{"formula": "SnGe", "sg": "P63mc", "xc": "PBEsol+SOC", "DOS near EF (about ±0.2 eV) [states/eV per atom]": 0.041}
{"formula": "YRhPtAu", "sg": "Pmmm", "xc": "MS-B86bl", "DOS near EF (about ±0.2 eV) [states/eV per atom]": 0.722, "average vF [10⁵ m/s]": 3.613}
{"formula": "B19 TiAu", "xc": "MS-PBEl", "DOS near EF (about ±0.2 eV) [states/eV per atom]": 0.778, "average vF [10⁵ m/s]": 3.454, "spin polarisation of the electronic states near the Fermi level [%]": 18.25, "maximum local spin moment [Bohr magnetons]": 0.826, "experimental value": "ordered moment = 0.15 μB (for Ti, at 2 K, by neutron diffraction, on a polycrystal)"}
{"formula": "cubic Y2Sc6C", "sg": "Fm-3m, no. 225", "case": "with the lattice vectors of Y2Sc6O", "xc": "WC", "DOS near EF (about ±0.2 eV) [states/eV per atom]": 1.598}
{"formula": "TiPt2Se6", "sg": "P-3m1", "case": "at 8 GPa", "xc": "MS-B86bl", "DOS near EF (about ±0.2 eV) [states/eV per atom]": 0.247}
{"formula": "MgZrAuZn", "sg": "F-43m", "case": "on the lattice of MgZrAuAg", "xc": "LDA (VWN)+SOC", "DOS near EF (about ±0.2 eV) [states/eV per atom]": 0.424, "average vF [10⁵ m/s]": 5.519}
{"formula": "cubic ZrNi4Au", "sg": "F-43m, no. 216", "xc": "HSE06 hybrid DFT", "DOS near EF (about ±0.2 eV) [states/eV per atom]": 0.403}
{"formula": "tetragonal TiNbZn2", "sg": "P4/mmm, no. 123", "case": "ε_[100] = -1%, uniaxial", "xc": "r2SCAN meta-GGA", "DOS near EF (about ±0.2 eV) [states/eV per atom]": 0.617, "average vF [10⁵ m/s]": 4.191, "elastic strain energy [meV/atom]": 0.600, "σ_uniaxial (tensile > 0) [GPa]": -1.266}
{"formula": "InGa2N2As", "sg": "P3m1", "case": "+1.2% biaxial strain in the (10-10) plane", "xc": "HSE06 hybrid DFT", "DOS near EF (about ±0.2 eV) [states/eV per atom]": 0.067, "elastic strain energy [meV/atom]": 2.598, "mean biaxial stress (tension positive) [GPa]": 2.334}
{"formula": "cubic TaCu2In", "sg": "Fm-3m, no. 225", "case": "ε_biax = +3% in the (110) plane, all other strains zero", "xc": "r2SCAN meta-GGA", "DOS near EF (about ±0.2 eV) [states/eV per atom]": 0.460, "average vF [10⁵ m/s]": 3.823, "elastic strain energy [meV/atom]": 27.71, "mean biaxial stress (tension positive) [GPa]": 9.022}
{"formula": "AgAl2O3I", "sg": "Cm", "xc": "optB88-vdW", "DOS near EF (about ±0.2 eV) [states/eV per atom]": 0.081}
{"formula": "orthorhombic ordered Ge0.5Si2.5C", "sg": "Pmm2, no. 25", "xc": "DFT-LDA", "DOS near EF (about ±0.2 eV) [states/eV per atom]": 0.107}
{"formula": "cubic Cu3SbS4", "sg": "P-43m, no. 215", "case": "+2.4% strain along [111], no Poisson relaxation", "xc": "v2-sregTM", "DOS near EF (about ±0.2 eV) [states/eV per atom]": 0.283}
{"formula": "cubic Ra2YMoO6", "sg": "Fm-3m, no. 225", "case": "ε_biax = +1.5% in the (001) plane, all other strains zero", "xc": "DFT (PBEsol)", "DOS near EF (about ±0.2 eV) [states/eV per atom]": 0.367, "elastic strain energy [meV/atom]": 7.318, "mean biaxial stress (tension positive) [GPa]": 4.990}
{"formula": "TiTaS3Se", "sg": "P3m1", "case": "on the lattice of HfTaS3Se", "xc": "r2SCAN meta-GGA", "DOS near EF (about ±0.2 eV) [states/eV per atom]": 0.448}
{"formula": "rhombohedral ordered Si0.5Sn0.5", "sg": "R-3m, no. 166", "case": "ε_[0001] = +1%, uniaxial", "xc": "HSE06 hybrid DFT", "DOS near EF (about ±0.2 eV) [states/eV per atom]": 0.122}